DFT results

monoclinic tungstic oxide (space group P2$_1$/c), uniaxial strain ε = -2% along [010] by PET-MAD-S 1.6 (machine-learned potential) -> elastic strain energy 2.291 meV per atom, σ (uniaxial, tension positive) -3.159 GPa
alpha-sodium metaaluminate, (0001)-plane biaxial strain: +1.2% by HSE06@PBE -> calculated E$_{gap}$ 6.2 eV
MgCd$_2$Zn$_3$O$_6$ (space group C222), (010)-plane biaxial strain: +1% by HSE06@PBE -> calculated min. direct gap 2.032 eV
PbSnNCl (space group R3m) by PET-MAD-S 1.6 (machine-learned potential) -> lowest q = 0 optical phonon frequency ν$_{opt}$ (minus sign if imaginary) 50.51 cm⁻¹
simple cubic antimony, external pressure of 3 GPa by LDA+SOC -> calculated E$_{gap}$ 0.0 eV; vs expt.: Sb (amorphous) at ambient pressure: band gap = 0.1 eV
Ta$_2$O$_5$ (tantalum(V) oxide) (space group C2/m), (100)-plane biaxial strain: +2% by PET-OMat-S (machine-learned potential) -> average volume per atom 19 A^3/atom; vs expt.: unstrained Ta2O5 (Pmmm): volume = 12.73 Å³/atom (diffraction)
MgZn$_2$Te$_3$ (space group Imm2) by mBJ -> directional harmonic mean hole mass ⟨1/m$_h$*⟩⁻¹ 0.376 m_0
Hf$_4$N$_3$ (space group I4/mmm), (001)-plane biaxial strain: -0.5% by DFT (r2SCAN) -> cell length a 4.493 angstrom, lattice parameter c 9.119 angstrom, density 13.64 g/cm^3, mean nearest-neighbour (NN) spacing 2.221 angstrom, shortest Hf nearest-neighbour distance 2.187 angstrom, longest Hf bond length in the first coordination shell 2.280 angstrom
Sn2Pt2S7Se (space group Cm), +3% uniaxial strain along [100], other dimensions held by r2SCAN+rVV10 -> electron effective mass m* 0.58 m_0
MoSe2, sheet by LDA (VWN) -> calculated E$_{gap}$ 1.6 eV
MgNi$_2$O$_3$ (space group P$\bar{3}$m1), (0001)-plane biaxial strain: -2% by DFT (PBEsol) -> maximum spin magnetic moment on a single atom 1.559 μ_B, elastic strain energy 7.621 meV per atom, average of the two in-plane principal stresses (tension taken as positive) -6.733 GPa
Cu$_2$NiAl (space group F$\bar{4}$3m), external pressure of 10 GPa by PET-OMat-S (machine-learned potential) -> average volume per atom 11 A^3/atom
CoAgAl (space group I4mm), uniaxial strain ε = -0.8% along [001] by PET-OMAD-S (machine-learned potential) -> elastic strain energy 0.233 meV per atom, σ (uniaxial, tension positive) -0.714 GPa
KBiO$_2$ (space group R$\bar{3}$m), external pressure of 2.5 GPa by PBE+D3 -> electron effective mass m* 0.33 m_0
YScInN$_3$ (space group Cmcm) by SevenNet-0+D3(BJ) (machine-learned potential) -> bulk modulus 180 GPa
B20 RuGe (space group P213) by DFT (PBE) (remark: doubtful: the gap is so narrow that the bands may be crossed or inverted) -> calculated min. direct gap 0.235 eV; vs expt.: band gap = 0.15 eV (B20 cubic, ceramic, electrical resistivity)
Sc$_2$S$_3$ (scandium sesquisulfide) (space group C2/m), uniaxial strain ε = -0.5% along [010] by DFT (r2SCAN) -> calculated min. direct gap 1.953 eV; vs expt.: unstrained Sc2S3 (Fddd): band gap = 2.8 eV
NaV$_2$O$_5$ (space group Pmmn) by DFT (PBEsol) -> formation energy -2.4 eV per atom
orthorhombic barium plumbate, starting from the C2/m structure by PW91 (remark: doubtful: it includes the strain energy of another functional's geometry) -> formation energy -1.7 eV per atom
WZr$_3$Si$_4$ (space group Pm) by PET-MAD-S 1.6 (machine-learned potential) -> lowest q = 0 optical phonon frequency ν$_{opt}$ (minus sign if imaginary) 112.7 cm⁻¹
ScGaO3 (space group R32), +1.2% biaxial strain in the (0001) plane by SevenNet-l3i5 (machine-learned potential) -> elastic strain energy 3.452 meV per atom, average of the two in-plane principal stresses (tension taken as positive) 4.144 GPa
MnFeAlAs (space group P21) by DFT (PBEsol) -> shortest Mn nearest-neighbour distance 2.362 angstrom, longest Mn bond length in the first coordination shell 3.013 angstrom
NiAl$_2$ (space group P$\bar{3}$m1), uniaxial strain ε = -0.8% along [0001] by DFT (PBEsol) -> average volume per atom 13 A^3/atom
Zr3TiO8 (space group Pmm2) by rSCAN -> directional harmonic mean hole mass ⟨1/m$_h$*⟩⁻¹ 1.603 m_0